DFT results

Within PBE, Ba1 Ge1 Ni2 Sn1 (space group I4mm, No. 107) is found to have a lattice constant a of 4.400 Å, a lattice constant c of 11.49 Å, a density of 6.659 g/cm³, a mean distance to the nearest neighbour of 2.625 Å, a shortest distance from Ba to its first shell of neighbours of 3.470 Å and a longest distance from Ba to its first shell of neighbours of 4.400 Å. Within PET-OMat-S (machine-learned potential), Al4 Au1 Ni1 (space group Cccm, No. 66) (remark: without LO-TO splitting) is found to have a highest zone-center phonon frequency of 344 cm-1. Within LDA, Au1 Ni1 Sn8 (space group C222, No. 21) is found to have a longest distance from Ni to its first shell of neighbours of 2.675 Å. Cu1 Nb2 Pt1 (space group P4/mmm, No. 123) was studied in PBE (remark: without LO-TO splitting), where its highest zone-center phonon frequency equals 211 cm-1. Ge2 O8 Si1 Sn1 (space group Imm2, No. 44) (+3% biaxial strain parallel to (100)) was studied in MACE-MPA-0 (machine-learned potential), where its volume equals 10.5 Å³/atom. Al2 C3 Hf8 N3 (space group P-3m1, No. 164) was studied in PBE, where its formation energy equals -1.14 eV/atom. Within MACE-MPA-0 (machine-learned potential), Mg1 Na2 O6 Si2 (space group R-3, No. 148) is found to have a formation energy of -2.46 eV/atom. Within PBEsol, ferrous chloride (FeCl2) (space group Fm-3m, No. 225) (remark: not the ground state; doubtful: it includes the strain energy of another functional's geometry) is found to have an energy relative to the R-3m structure of 392.8 meV/atom. Within rVV10, an ultrathin sheet of Ge1 Pb1 Se2 Te1 is found to have a theoretical band gap of 0.00 eV. Within AM05, NiAs-type nickel(II) telluride (remark: doubtful) is found to have a density of states within about 0.2 eV of the Fermi level of 0.642 states/eV per atom and a mean Fermi velocity of 4.431 10⁵ m/s. Within EAM (force field), Mo3 W1 (space group P2/m, No. 10) (+1.5% uniaxial strain parallel to [100]) is found to have a volume of 15.8 Å³/atom. Within PET-OMat-S (machine-learned potential), Bi1 Sn1 (space group Cmce, No. 64) is found to have a formation energy of 0.06 eV/atom. Co2Cu (space group P-3m1) (+3% biaxial strain in the (0001) plane, other dimensions held) was studied in PBEsol, where its net magnetic moment equals 1.09 μB/atom. Within PBEsol, O5 Y2 Zr1 (space group Pnma, No. 62) (+3% uniaxial strain parallel to [001]) (remark: doubtful) is found to have a hole mass (harmonic mean over directions) of 3.930 m_e. Within PBEsol, Ti6CN5 (space group P2/m) (+2.4% biaxial strain in the (001) plane) is found to have a lattice constant a of 5.297 Å, a lattice constant b of 3.054 Å, a lattice constant c of 7.201 Å, a density of 5.264 g/cm³, a mean distance to the nearest neighbour of 2.124 Å and a shortest distance from N to its first shell of neighbours of 2.121 Å. Within PBEsol, an ultrathin sheet of Hf2 S5 Se1 Zr1 is found to have a theoretical smallest direct gap of 1.002 eV. Within r²SCAN, In1 N3 Sc2 (space group P-3m1, No. 164) is found to have a density of 5.752 g/cm³ and a mean distance to the nearest neighbour of 2.266 Å. Cu1 In1 Ir4 O8 (space group F-43m, No. 216) (under uniaxial strain of +2.4% in the [110] direction, other dimensions fixed) was studied in PBE, where its density of states within about 0.4 eV of the Fermi level equals 0.358 states/eV per atom, its energy relative to the unstrained cell equals 3.886 meV/atom and its uniaxial stress, positive in tension equals 4.435 GPa. Within PBE, NiAs-type RhBi is found to have a volume of 21.7 Å³/atom. Measurements on it find a volume of 20.55 Å³/atom (diffraction). Within HSE06, germanium difluoride (GeF2) (space group P4_2/mnm, No. 136) is found to have a theoretical band gap of 4.08 eV. Within PBEsol, Li4Cl3Br (space group C2/m) (-2.4% biaxial strain in the (010) plane) is found to have a volume of 16.6 Å³/atom. An ultrathin sheet of Hf2 S1 Se3 was studied in HSE06@PBE, where its theoretical smallest direct gap equals 1.327 eV. Within PET-OMat-S (machine-learned potential), C3 Ge5 (space group P-43m, No. 215) (+1% uniaxial strain parallel to [001]) is found to have a volume of 14.8 Å³/atom. Fe1 Ni1 Pd1 Rh1 (space group Pmmm, No. 47) was studied in PBE, where its net magnetic moment equals 1.24 μB/atom. Al2 N1 P1 (space group P3m1, No. 156) was studied in PBEsol, where its lowest optical phonon at the zone centre (negative if imaginary) equals 142.1 cm⁻¹. Within PBE, Ag1 Au1 Sb2 (space group Cmmm, No. 65) (under 3 GPa) is found to have a density of states within about 0.2 eV of the Fermi level of 0.383 states/eV per atom and a mean Fermi velocity of 12.31 10⁵ m/s. perovskite Sc3AlN (using the Sc3InN cell parameters) was studied in PBEsol, where its density of states at the Fermi level equals 0.490 states/eV per atom, its shear modulus (Hill average) equals 85.17 GPa, its Young's modulus (Hill average) equals 200.4 GPa, its elastic constant C11 equals 218.0 GPa, its elastic constant C12 equals 45.71 GPa and its elastic constant C44 equals 84.51 GPa. Experimentally, unstrained Sc3AlN (cubic, Pm-3m) has a Young's modulus of 249 GPa. Within HSE06@PBE, Sn3Ge3N8 (space group P-6) is found to have a theoretical smallest direct gap of 1.996 eV. Hf1 Nb1 O6 Pb2 (space group P4/mmm, No. 123) (+1.5% biaxial strain in (001), no Poisson relaxation) was studied in PBEsol, where its density of states within about 0.2 eV of the Fermi level equals 0.379 states/eV per atom and its mean in-plane stress, positive in tension equals 6.113 GPa. Within PBE, an ultrathin sheet of arsenic telluride (As2Te3) (uniaxial ε = +0.75% along the shortest lattice translation) is found to have a theoretical band gap of 0.63 eV. Within LDA, AuCu3-type YTl3 is found to have a Poisson's ratio (Hill average) of 0.347, a longitudinal speed of sound in a polycrystal of 2.821 km/s, a transverse speed of sound in a polycrystal of 1.366 km/s and an elastic Debye temperature of 157.0 K. Within B3LYP, YSc2In3N6 (space group Cm) is found to have a theoretical band gap of 2.88 eV.